{"compound": "Rb2PtSe2", "space_group": "Immm", "method": "r²SCAN+rVV10", "remark": "without LO-TO splitting", "top optical phonon [cm-1]": 215}
{"compound": "LiDyRhBi", "space_group": "F-43m, No. 216", "method": "r²SCAN", "density [g/cm³]": 10.53}
{"compound": "Cs2AgPdI5", "space_group": "Pmm2, No. 25", "method": "r²SCAN+rVV10", "energy of formation [eV/atom]": -0.9}
{"compound": "Ca2N", "space_group": "P-3m1", "method": "r²SCAN", "width of the clear window above the lowest plasmon [eV]": 0.54, "width of the hyperbolic range of photon energy [eV]": 1.07, "chroma C*": 5, "lightness L*": 50, "redness a*": -2, "yellowness b*": -5}
{"compound": "MgGa2Te4", "space_group": "P-42m, No. 111", "system": "temperature: 300, carriers: electrons, doping: 19", "method": "strained cells' stresses (r²SCAN+rVV10)", "longitudinal modulus, as AMSET was given it [GPa]": 58}
{"compound": "NaLi3S2", "space_group": "P21/m, No. 11", "method": "the Bethe-Salpeter equation (on r²SCAN's bands)", "binding energy of the lowest singlet exciton by the Bethe-Salpeter equation [eV]": 0.378, "height of the first bright exciton above the lowest singlet [meV]": 0.000, "separation of the lowest singlet from the first that isn't dark [meV]": 0.000, "total oscillator strength of the first bright exciton [per nm³]": 2.81, "best-polarised oscillator strength of the first bright exciton [per nm³]": 8.4}
{"compound": "gallium selenide", "space_group": "P-3m1, No. 164", "system": "carriers: electrons", "method": "PBEsol, with HSE06's band energies", "electron mobility from full matrix elements, along the best axis [cm²/(V s)]": 950, "electron mobility in the basal plane [cm²/(V s)]": 920, "electron mobility along c, where the crystal is tetragonal, trigonal or hexagonal [cm²/(V s)]": 950, "weighted electron mobility, the mobility times the density-of-states mass to the power 3/2 [cm²/(V s)]": 53, "momentum relaxation time of electrons [fs]": 82, "size of the Seebeck coefficient with 10¹⁸ electrons per cm³, by that model [μV/K]": 220}
{"compound": "RbNaSiO3", "space_group": "Aea2, No. 41", "method": "r²SCAN", "remark": "without LO-TO splitting", "top optical phonon [cm-1]": 1048}
{"compound": "chromium selenide bromide", "space_group": "Amm2, No. 38", "method": "HSE06", "theoretical least direct gap [eV]": 1.24}
{"compound": "Ca(N3)2", "space_group": "C2/c", "method": "r²SCAN", "volume [Å³/atom]": 14}
{"compound": "BiGeNbO6", "space_group": "P312, No. 149", "method": "HSE06", "theoretical band gap [eV]": 3.1}
{"compound": "Li4Ba3SrF12", "space_group": "Im-3m, No. 229", "method": "DD-r²SCANH with spin-orbit coupling", "theoretical band gap [eV]": 11.7}
{"compound": "NH4In2I3", "space_group": "Amm2, No. 38", "method": "rev-vdW-DF2", "energy of formation [eV/atom]": -0.4}
{"compound": "Cu2MgSiSe4", "space_group": "Pmn21", "method": "HSE06", "theoretical band gap [eV]": 2.1}
{"compound": "MgGaCl3", "space_group": "Pnma", "method": "r²SCAN", "energy of formation [eV/atom]": -1.6}
{"compound": "RbLaS2", "space_group": "R-3m, No. 166", "method": "r²SCAN", "electronic permittivity by r2SCAN": 4.30}
{"compound": "Ca2MgNi3N3", "space_group": "P42/mmc, No. 131", "method": "PBEsol, at 300 K with vibrations", "volume at 300 K with vibrations by PBEsol [Å³ per atom]": 13.61}
{"compound": "Pb2SnO4", "space_group": "P42/mbc", "method": "r²SCAN", "volume [Å³/atom]": 18}
{"compound": "D022 niobium trialuminide", "method": "r²SCAN", "net moment [μB/atom]": 0.0}
{"compound": "ScTiPt2", "space_group": "Fm-3m, No. 225", "method": "r²SCAN", "density [g/cm³]": 11.99, "energy above competing phases [meV/atom]": 138, "cohesive energy [eV/atom]": 6.04, "states at Fermi level [per eV per atom]": 1.01}
{"compound": "yttrium dialuminide", "space_group": "Fd-3m, No. 227", "method": "phonons alone in r²SCAN, at 300 K", "mean free path of electrons at 300 K in r2SCAN [nm]": 7.6}
{"compound": "MgAl2P2", "space_group": "P63/mmc, No. 194", "method": "r²SCAN", "density [g/cm³]": 2.39, "energy above competing phases [meV/atom]": 106, "cohesive energy [eV/atom]": 3.70}
{"compound": "Pb3UO6", "space_group": "Pnma, No. 62", "method": "r²SCAN", "volume [Å³/atom]": 18, "measured": "volume 17.39 Å³/atom (diffraction)"}
{"compound": "LiInHfBr6", "space_group": "R3, No. 146", "method": "r²SCAN", "density [g/cm³]": 4.45, "energy above competing phases [meV/atom]": 41, "cohesive energy [eV/atom]": 3.47}